crystal; space group; case; method; remark; result; lab value
Mg5S3Se2; R3m, No. 160; -; PET-OMat-S (machine-learned potential); -; "shear modulus (VRH average) 16.50 GPa; Hill-averaged Young's modulus 44.53 GPa; elastic stiffness coefficient c11 73.63 GPa; elastic stiffness coefficient c12 41.33 GPa; elastic stiffness coefficient c13 33.84 GPa; elastic stiffness coefficient c33 78.95 GPa"; -
Ta3Ti2V2C7; R-3m; -1.5% biaxial strain in the (11-20) plane; PET-MAD-S 1.6 (machine-learned potential); -; "energy difference ΔE with respect to the unstrained lattice 7.090 meV/atom; avg. in-plane stress (+ = tension) -7.604 GPa"; -
WMo3S8; Pmm2, No. 25; -; rev-vdW-DF2; -; directional harmonic mean hole mass ⟨1/mh*⟩⁻¹ 0.745 m0; -
TiSe2; P42/nmc; at 2 GPa; PBEsol; doubtful; N(E) within ~0.2 eV of EF 0.288 states/eV per atom; -
KTaO3; R3m; -; PBE0@PBE; -; calculated bandgap 4.71 eV; KTaO3 (Pm-3m): band gap = 3.6 eV (powder, diffuse reflectance absorption spectroscopy)
NiAs-type nickel bismuthide; -; (11-20) plane strained biaxially by +1.6%; MACE-MPA-0 (machine-learned potential); -; "energy difference ΔE with respect to the unstrained lattice 4.143 meV/atom; avg. in-plane stress (+ = tension) 2.032 GPa"; -
PtWO4; P2/c, No. 13; -; revPBE; -; N(E) within ~0.4 eV of EF 0.403 states/eV per atom; -
hexagonal cadmium(II) telluride; P6_3mc, No. 186; ε_[1-100] = +1%, uniaxial; LDA; -; effective mass of electrons 0.06 m0; unstrained CdTe (zincblende, F-43m): electron mass = 0.1 m_e (300 K)
InAlSb2; P3m1, No. 156; ε_[11-20] = +1%, uniaxial; PBEsol; -; lowest zone-centre optic mode frequency (negative when imaginary) 35.13 cm^-1; -
Zn3HgS4; P3m1; -; HSE06@PBE; -; calculated smallest valence-to-conduction band gap at the same k-point 1.847 eV; -
Pt3Fe; Pm-3m, No. 221; constrained to the Pt3Sn lattice; r2SCAN; -; calculated bandgap 0.00 eV; -
HfSn3Se6S2; -; 2D form, in-plane εxx = εyy = -0.75%; PBE0@PBE; -; calculated bandgap 1.60 eV; -